Simulation summary

When Ga2SiTe (space group No. 122) is calculated with Boltzmann equation in r²SCAN+rVV10, the share of the lattice thermal conductivity that is tunnelling between modes at 300 K by the Boltzmann equation in r2SCAN is 0.83 %, the ratio of the best direction's lattice thermal conductivity to the worst's at 300 K by the Boltzmann equation in r2SCAN is 1.15, the lattice thermal conductivity in its worst direction at 300 K by the Boltzmann equation in r2SCAN is 11.10 W/(m K), the mean width of the phonons, as a share of their frequency, at 300 K by the Boltzmann equation in r2SCAN is 0.59 % and the mean lattice thermal conductivity at 300 K by the Boltzmann equation in r2SCAN is 12.20 W/(m K). When NaCl-type lithium hydride is calculated with Boltzmann equation in r²SCAN, the share of the lattice thermal conductivity that is tunnelling between modes at 300 K by the Boltzmann equation in r2SCAN is 1.03 %, the ratio of the best direction's lattice thermal conductivity to the worst's at 300 K by the Boltzmann equation in r2SCAN is 1.00, the lattice thermal conductivity in its worst direction at 300 K by the Boltzmann equation in r2SCAN is 22.56 W/(m K), the mean width of the phonons, as a share of their frequency, at 300 K by the Boltzmann equation in r2SCAN is 2.65 % and the mean lattice thermal conductivity in r2SCAN at 300 K is 22.6 W/(m K). As measured, it has a thermal conductivity of 0.15 W/(cm K) (rocksalt, 298 K). When In2C3N6 (space group No. 167) is calculated with Boltzmann equation in r²SCAN, the share of the lattice thermal conductivity that is tunnelling between modes at 300 K by the Boltzmann equation in r2SCAN is 9.41 %, the ratio of the best direction's lattice thermal conductivity to the worst's at 300 K by the Boltzmann equation in r2SCAN is 1.90, the lattice thermal conductivity in r2SCAN at 300 K in the worst direction is 3.48 W/(m K), the mean width of the phonons, as a share of their frequency, at 300 K by the Boltzmann equation in r2SCAN is 2.60 % and the mean lattice thermal conductivity at 300 K by the Boltzmann equation in r2SCAN is 4.53 W/(m K). We ran Boltzmann equation in r²SCAN on orthorhombic CaZrO3 (space group Pnma) and found that its share of the lattice thermal conductivity that is tunnelling between modes at 300 K by the Boltzmann equation in r2SCAN is 15.44 %, its ratio of the best direction's lattice thermal conductivity to the worst's at 300 K by the Boltzmann equation in r2SCAN is 1.17, its lattice thermal conductivity in r2SCAN at 300 K in the worst direction is 3.96 W/(m K), its mean width of the phonons, as a share of their frequency, at 300 K by the Boltzmann equation in r2SCAN is 2.85 % and its mean lattice thermal conductivity at 300 K by the Boltzmann equation in r2SCAN is 4.34 W/(m K). Measurements on it find a thermal conductivity of 4.6 W/(m K) (commercial dielectric ceramic grade). We ran Boltzmann equation in r²SCAN on SnZrO4 (space group No. 65) and found that its share of the lattice thermal conductivity that is tunnelling between modes at 300 K by the Boltzmann equation in r2SCAN is 1.23 %, its ratio of the best direction's lattice thermal conductivity to the worst's at 300 K by the Boltzmann equation in r2SCAN is 1.62, its lattice thermal conductivity in its worst direction at 300 K by the Boltzmann equation in r2SCAN is 24.23 W/(m K), its mean width of the phonons, as a share of their frequency, in r2SCAN at 300 K is 1.3 % and its mean lattice thermal conductivity at 300 K by the Boltzmann equation in r2SCAN is 29.77 W/(m K). When PbAs2O6 (space group No. 162) is calculated with Boltzmann equation in r²SCAN, the share of the lattice thermal conductivity that is tunnelling between modes at 300 K by the Boltzmann equation in r2SCAN is 2.87 %, the ratio of the best direction's lattice thermal conductivity to the worst's at 300 K by the Boltzmann equation in r2SCAN is 2.93, the lattice thermal conductivity in its worst direction at 300 K by the Boltzmann equation in r2SCAN is 3.54 W/(m K), the mean width of the phonons, as a share of their frequency, at 300 K by the Boltzmann equation in r2SCAN is 1.24 % and the mean lattice thermal conductivity in r2SCAN at 300 K is 8.09 W/(m K). We ran Boltzmann equation in r²SCAN on In4Sb3P (space group No. 25) and found that its share of the lattice thermal conductivity that is tunnelling between modes at 300 K by the Boltzmann equation in r2SCAN is 0.53 % and its mean width of the phonons, as a share of their frequency, at 300 K by the Boltzmann equation in r2SCAN is 0.97 %. We ran Boltzmann equation in r²SCAN on NaP2 (space group No. 12) and found that its share of the lattice thermal conductivity that is tunnelling between modes at 300 K by the Boltzmann equation in r2SCAN is 5.80 %, its ratio of the best direction's lattice thermal conductivity to the worst's at 300 K by the Boltzmann equation in r2SCAN is 5.47, its lattice thermal conductivity in its worst direction at 300 K by the Boltzmann equation in r2SCAN is 1.27 W/(m K), its mean width of the phonons, as a share of their frequency, at 300 K by the Boltzmann equation in r2SCAN is 3.04 % and its mean lattice thermal conductivity at 300 K by the Boltzmann equation in r2SCAN is 3.35 W/(m K). When Sn2Te3 (space group No. 166) is calculated with Boltzmann equation in r²SCAN+rVV10, the share of the lattice thermal conductivity that is tunnelling between modes at 300 K by the Boltzmann equation in r2SCAN is 4.22 % and the mean width of the phonons, as a share of their frequency, in r2SCAN with dispersion forces at 300 K is 2.0 %. We ran Boltzmann equation in r²SCAN on ZnTe (space group F-43m) and found that its share of the lattice thermal conductivity that is tunnelling between modes at 300 K by the Boltzmann equation in r2SCAN is 0.65 %, its ratio of the best direction's lattice thermal conductivity to the worst's at 300 K by the Boltzmann equation in r2SCAN is 1.00, its lattice thermal conductivity in its worst direction at 300 K by the Boltzmann equation in r2SCAN is 18.97 W/(m K), its mean width of the phonons, as a share of their frequency, in r2SCAN at 300 K is 1.0 % and its mean lattice thermal conductivity at 300 K by the Boltzmann equation in r2SCAN is 18.97 W/(m K). In experiments on ZnTe (F-43m), the thermal conductivity is 13.21 W/(m K) (295 K, photopyroelectric diffusivity and effusivity). When AuNiF6 (space group No. 2) is calculated with Boltzmann equation in r²SCAN, the share of the lattice thermal conductivity that is tunnelling between modes at 300 K by the Boltzmann equation in r2SCAN is 7.45 % and the mean width of the phonons, as a share of their frequency, at 300 K by the Boltzmann equation in r2SCAN is 3.28 %. We ran Boltzmann equation in r²SCAN on mullite-type Al5O9B and found that its share of the lattice thermal conductivity that is tunnelling between modes at 300 K by the Boltzmann equation in r2SCAN is 7.64 %, its ratio of the best direction's lattice thermal conductivity to the worst's at 300 K by the Boltzmann equation in r2SCAN is 1.69, its lattice thermal conductivity in its worst direction at 300 K by the Boltzmann equation in r2SCAN is 6.85 W/(m K), its mean width of the phonons, as a share of their frequency, in r2SCAN at 300 K is 1.1 % and its mean lattice thermal conductivity in r2SCAN at 300 K is 9.24 W/(m K). As measured, Al5O9B (Cmc21) has a thermal conductivity of 4.96 W/(m K) (ceramic, 298 K, 99% dense). When TlBS2 (space group R-3m) is calculated with Boltzmann equation in r²SCAN, the share of the lattice thermal conductivity that is tunnelling between modes at 300 K by the Boltzmann equation in r2SCAN is 28.50 %, the ratio of the best direction's lattice thermal conductivity to the worst's at 300 K by the Boltzmann equation in r2SCAN is 3.41, the lattice thermal conductivity in its worst direction at 300 K by the Boltzmann equation in r2SCAN is 0.32 W/(m K), the mean width of the phonons, as a share of their frequency, at 300 K by the Boltzmann equation in r2SCAN is 3.41 % and the mean lattice thermal conductivity in r2SCAN at 300 K is 0.837 W/(m K). When 2H-silver cobalt oxide is calculated with Boltzmann equation in r²SCAN, the share of the lattice thermal conductivity that is tunnelling between modes at 300 K by the Boltzmann equation in r2SCAN is 0.14 %, the ratio of the best direction's lattice thermal conductivity to the worst's at 300 K by the Boltzmann equation in r2SCAN is 2.44, the lattice thermal conductivity in its worst direction at 300 K by the Boltzmann equation in r2SCAN is 38.09 W/(m K), the mean width of the phonons, as a share of their frequency, at 300 K by the Boltzmann equation in r2SCAN is 0.43 % and the mean lattice thermal conductivity in r2SCAN at 300 K is 74.8 W/(m K). When SnPb3Te4 (space group No. 160) is calculated with Boltzmann equation in r²SCAN+rVV10, the share of the lattice thermal conductivity that is tunnelling between modes at 300 K by the Boltzmann equation in r2SCAN is 9.94 %, the ratio of the lattice thermal conductivity in r2SCAN with dispersion forces at 300 K in the best direction to that in the worst is 1.02, the lattice thermal conductivity in r2SCAN with dispersion forces at 300 K in the worst direction is 1.56 W/(m K), the mean width of the phonons, as a share of their frequency, in r2SCAN with dispersion forces at 300 K is 5.0 % and the mean lattice thermal conductivity at 300 K by the Boltzmann equation in r2SCAN is 1.57 W/(m K). We ran Boltzmann equation in r²SCAN+rVV10 on bismuth telluride (space group No. 166) (remark: relaxed again to a volume 8% larger than its try's) and found that its share of the lattice thermal conductivity that is tunnelling between modes at 300 K by the Boltzmann equation in r2SCAN is 5.17 %, its ratio of the best direction's lattice thermal conductivity to the worst's at 300 K by the Boltzmann equation in r2SCAN is 2.92, its lattice thermal conductivity in r2SCAN with dispersion forces at 300 K in the worst direction is 0.751 W/(m K), its mean width of the phonons, as a share of their frequency, in r2SCAN with dispersion forces at 300 K is 2.1 % and its mean lattice thermal conductivity at 300 K by the Boltzmann equation in r2SCAN is 1.71 W/(m K). As measured, it has a thermal conductivity of 2 W/(m K) (300 K). When SnSi2O6 (space group No. 15) is calculated with Boltzmann equation in r²SCAN, the share of the lattice thermal conductivity that is tunnelling between modes at 300 K by the Boltzmann equation in r2SCAN is 2.44 %, the ratio of the best direction's lattice thermal conductivity to the worst's at 300 K by the Boltzmann equation in r2SCAN is 1.63, the lattice thermal conductivity in its worst direction at 300 K by the Boltzmann equation in r2SCAN is 9.99 W/(m K), the mean width of the phonons, as a share of their frequency, at 300 K by the Boltzmann equation in r2SCAN is 1.18 % and the mean lattice thermal conductivity in r2SCAN at 300 K is 12.8 W/(m K). We ran Boltzmann equation in r²SCAN+rVV10 on Al4CdSb4S (space group No. 160) and found that its share of the lattice thermal conductivity that is tunnelling between modes at 300 K by the Boltzmann equation in r2SCAN is 0.49 %, its ratio of the best direction's lattice thermal conductivity to the worst's at 300 K by the Boltzmann equation in r2SCAN is 1.84, its lattice thermal conductivity in its worst direction at 300 K by the Boltzmann equation in r2SCAN is 8.26 W/(m K), its mean width of the phonons, as a share of their frequency, at 300 K by the Boltzmann equation in r2SCAN is 0.65 % and its mean lattice thermal conductivity at 300 K by the Boltzmann equation in r2SCAN is 12.87 W/(m K). We ran Boltzmann equation in r²SCAN on carlfriesite (CaTe3O8) and found that its share of the lattice thermal conductivity that is tunnelling between modes at 300 K by the Boltzmann equation in r2SCAN is 9.58 %, its ratio of the best direction's lattice thermal conductivity to the worst's at 300 K by the Boltzmann equation in r2SCAN is 2.16, its lattice thermal conductivity in its worst direction at 300 K by the Boltzmann equation in r2SCAN is 2.67 W/(m K), its mean width of the phonons, as a share of their frequency, at 300 K by the Boltzmann equation in r2SCAN is 1.75 % and its mean lattice thermal conductivity in r2SCAN at 300 K is 4.06 W/(m K). When Zn3TeS2 (space group Fdd2) is calculated with Boltzmann equation in r²SCAN+rVV10, the share of the lattice thermal conductivity that is tunnelling between modes at 300 K by the Boltzmann equation in r2SCAN is 2.15 %, the mean width of the phonons, as a share of their frequency, at 300 K by the Boltzmann equation in r2SCAN is 1.50 % and the mean lattice thermal conductivity at 300 K by the Boltzmann equation in r2SCAN is 10.93 W/(m K). When stannite Cu2ZnSiTe4 (space group I-42m) is calculated with Boltzmann equation in r²SCAN, the share of the lattice thermal conductivity that is tunnelling between modes at 300 K by the Boltzmann equation in r2SCAN is 1.08 %, the ratio of the best direction's lattice thermal conductivity to the worst's at 300 K by the Boltzmann equation in r2SCAN is 1.25, the lattice thermal conductivity in its worst direction at 300 K by the Boltzmann equation in r2SCAN is 7.13 W/(m K), the mean width of the phonons, as a share of their frequency, at 300 K by the Boltzmann equation in r2SCAN is 1.03 % and the mean lattice thermal conductivity in r2SCAN at 300 K is 8.34 W/(m K). When MgSb2O6 (space group P42/mnm) is calculated with Boltzmann equation in r²SCAN, the share of the lattice thermal conductivity that is tunnelling between modes at 300 K by the Boltzmann equation in r2SCAN is 1.03 %, the ratio of the best direction's lattice thermal conductivity to the worst's at 300 K by the Boltzmann equation in r2SCAN is 1.20, the lattice thermal conductivity in its worst direction at 300 K by the Boltzmann equation in r2SCAN is 27.52 W/(m K), the mean width of the phonons, as a share of their frequency, at 300 K by the Boltzmann equation in r2SCAN is 0.71 % and the mean lattice thermal conductivity in r2SCAN at 300 K is 29.33 W/(m K). We ran Boltzmann equation in r²SCAN on TiCu4Te4 (space group No. 121) and found that its share of the lattice thermal conductivity that is tunnelling between modes at 300 K by the Boltzmann equation in r2SCAN is 2.15 %, its ratio of the best direction's lattice thermal conductivity to the worst's at 300 K by the Boltzmann equation in r2SCAN is 1.17, its lattice thermal conductivity in its worst direction at 300 K by the Boltzmann equation in r2SCAN is 3.40 W/(m K), its mean width of the phonons, as a share of their frequency, at 300 K by the Boltzmann equation in r2SCAN is 2.12 % and its mean lattice thermal conductivity in r2SCAN at 300 K is 3.8 W/(m K). When InAl2N3 (space group Cmc21) is calculated with Boltzmann equation in r²SCAN, the share of the lattice thermal conductivity that is tunnelling between modes at 300 K by the Boltzmann equation in r2SCAN is 0.27 %, the ratio of the best direction's lattice thermal conductivity to the worst's at 300 K by the Boltzmann equation in r2SCAN is 1.07, the lattice thermal conductivity in its worst direction at 300 K by the Boltzmann equation in r2SCAN is 61.09 W/(m K), the mean width of the phonons, as a share of their frequency, at 300 K by the Boltzmann equation in r2SCAN is 0.36 % and the mean lattice thermal conductivity in r2SCAN at 300 K is 63.7 W/(m K).